* spinel Co3S4: BEEF-vdW m_spin(Co) 1.50 μB
* wurtzite AlN: vdW-DF-cx ΔE_f -1.5 eV per atom; vs observed: formation enthalpy = -318 kJ/mol (298.15 K)
* orthorhombic GaLiSe2, at the r²SCAN equilibrium geometry: DD-r2SCANH with spin-orbit coupling calculated lowest direct bandgap 3.70 eV; vs observed: band gap = 3.13 eV (295 K, optical transmittance)
* orthorhombic CdSb (#61): revPBE average volume per atom 31 Å³ per atom; vs observed: volume = 28.46 Å³/atom (diffraction)
* titanite-type CaSi2O5 (C2/c): BEEF-vdW average volume per atom 10 Å³ per atom; vs observed: volume = 10.00 Å³/atom (diffraction)
* tetragonal Au2LaGe2 (#139): DFT (r2SCAN) average volume per atom 21 Å³ per atom
* SrTa2O6 (Pnma): optB86b-vdW average volume per atom 13 Å³ per atom; vs observed: volume = 13.12 Å³/atom (diffraction)
* diamond cubic Si (Fd-3m): SCAN a-axis length 5.429 Å; vs observed: a = 5.43 Å (298 K)
* α-Sn (Fd-3m): HSEsol (remark: the same as without the splitting, since it has no polar mode) ω_max(Γ) with LO-TO splitting 199 1/cm; vs observed: zone-centre LO phonon = 197 cm⁻¹ (α, 300 K)
* tetragonal CaC2 (#139): HSEsol ΔE_f 0.0 eV per atom; vs observed: formation enthalpy = -14.8 kcal/mol (298 K)
* orthorhombic Tb2Ba3P4S16 (#60): r2SCAN+D4 a-axis length 19.155 Å, unit-cell parameter b 10.281 Å, c 12.646 Å; vs observed: a = 19.113, b = 10.261, c = 12.616 Å (293 K, diffraction, on the paper's own axes)
* body-centered cubic Nb: rVV10 sound velocity, longitudinal 5.11 km/s, transverse sound velocity v_t 2.05 km/s, Debye temperature T_D 258 K; vs observed: longitudinal speed of sound = 5068 m/s (293 K), transverse speed of sound = 2100 m/s (bcc), Debye temperature = 275 K (bcc, 298 K)
* delta-MoN (#186): r2SCANh m_spin(Mo) 0.00 μB
* antifluorite K2S: vdW-DF3-opt2 a-axis length 7.339 Å; vs observed: a = 7.39 Å (fluorite, X-ray diffraction)
* D022 Al3V: MACE-MPA-0 (a learned potential that was trained on PBE), at its own relaxed structure and not DFT's ΔE_f -0.3 eV per atom; vs observed: formation enthalpy = -111 kJ/mol, or -0.288 eV per atom (at 298 K, by calorimetry)
* monoclinic CuO (#15): vdW-DF2 ΔE_f -0.8 eV per atom; vs observed: formation enthalpy = -157.3 kJ/mol (monoclinic)
* Heusler AlVMn2: r2SCAN+D4 a-axis length 6.033 Å; vs observed: a = 5.875 Å (L21)
* β-MoMgO4: hybrid DFT (HSE06) a-axis length 10.301 Å, c 7.028 Å, lattice parameter β 106.64 deg
* SrB4O7 (Pmn21): PET-MAD (a learned potential that was trained on r2SCAN), at its own relaxed structure and not DFT's ΔE_f -2.8 eV per atom; vs observed: formation enthalpy = -3332.6 kJ/mol (orthorhombic, 298 K)
* BaCuTeF (P4/nmm): revPBE+D3 average volume per atom 22 Å³ per atom
* orthorhombic Ni3La4O10 (#64): PBE+D3 m_spin(Ni) 0.87 μB
* monoclinic CaB3O3(OH)5·4H2O (#14): vdW-DF3-opt2 (remark: it relaxed far from the starting structure) ΔE_f -1.6 eV per atom
* rhombohedral MoLi2O4 (#148): r2SCANh calculated lowest direct bandgap 5.82 eV
* ulexite (NaCaB5O6(OH)6·5H2O): r2SCAN+D3 a-axis length 6.572 Å, unit-cell parameter b 8.679 Å, c 12.678 Å, unit cell angle ∠(b, c) 105.41 deg, lattice parameter β 90.37 deg, lattice angle γ 108.56 deg